Simulation summary

| formula | symmetry | system | functional | result | experimental value |
|---|---|---|---|---|---|
| MnP-type nickel monosilicide | - | - | PBEsol | density 6.102 g/cc; mean NN distance 2.265 Å; lattice constant a 5.117 Å; unit cell dimension b 3.353 Å; c lattice constant 5.506 Å; avg. NN distance at the Ni site (10 neighbors) 2.460 Å | density = 5.86 g/cm³ (B31 (MnP type)), a = 5.173, b = 3.338, c = 5.605 Å (diffraction, on the paper's own axes) |
| In4PAs3 | Pmm2 | +3.6% biaxial strain in the (001) plane | PBE | lattice constant a 4.492 Å; unit cell dimension b 8.998 Å; c lattice constant 5.879 Å; density 4.997 g/cc; mean NN distance 2.664 Å; d_min(P–first shell) 2.623 Å | - |